Computed values

| formula | space group | system | theory | remark | result | experimental value |
|---|---|---|---|---|---|---|
| BN | P63/mmc | +1% biaxial strain in the (0001) plane | vdW-DF-cx | - | strain-induced change in total energy 5.676 meV/atom; ⟨σ<sub>∥</sub>⟩ (tension positive) 10.39 GPa | - |
| CoCuIn | P3m1 | - | SevenNet-l3i5 (machine-learned potential) | - | lowest Γ-point phonon frequency excluding acoustic modes (imaginary reported as negative) 75.99 cm-1 | - |
| TaWCo<sub>6</sub> | P-6m2 | - | GGA-PBEsol | - | density of states within about 0.2 eV of the Fermi energy 0.960 states/eV per atom | - |
| PtNiCu<sub>2</sub>Al<sub>4</sub> | Pmmm | -3% biaxial (001) strain at constant perpendicular cell length | GGA-PBE | - | density of states within about 0.2 eV of the Fermi energy 0.239 states/eV per atom; strain-induced change in total energy 25.75 meV/atom; ⟨σ<sub>∥</sub>⟩ (tension positive) -10.87 GPa | - |
| MgCd3F8 | Immm | - | MACE-MPA-0 (machine-learned potential) | - | mean atomic volume 15.0 Å³ per atom | - |
| ordered Li<sub>0.8</sub>Na<sub>0.2</sub>F | I4/mmm | applied [001]–[100] shear of +2.25% | mBJ | - | electron band mass 0.83 m_e | - |
| half-Heusler LiInGe | F-43m | - | revPBE | doubtful | density of states within about 0.2 eV of the Fermi energy 0.025 states/eV per atom | - |
| MgCl<sub>2</sub> | P4<sub>2</sub>/mnm | - | HSE06@PBE | - | theoretical direct gap E<sub>g</sub>,dir 6.126 eV | MgCl2 (R-3m): band gap = 7.5 eV (estimated from Cl K X-ray emission and absorption spectra) |
| NaBi2 | Fd-3m | - | rSCAN | doubtful | density of states within about 0.2 eV of the Fermi energy 0.576 states/eV per atom | - |
| TaVN<sub>2</sub> | P-6m2 | P = 6 GPa | r²SCAN | - | mean atomic volume 9.6 Å³ per atom | - |
| PdNi7 | C2/m | - | r²SCAN | - | magnetization M 0.70 μB per atom | - |
| ZrNb2MoN4 | Cm | +1% biaxial strain in the (100) plane | r²SCAN | - | unit-cell parameter a 12.55 angstrom; lattice parameter b 3.025 angstrom; c-axis length 5.146 angstrom; ρ 7.954 g/cm^3; average nearest-neighbor distance 2.215 angstrom; shortest Zr nearest-neighbour distance 2.264 angstrom | - |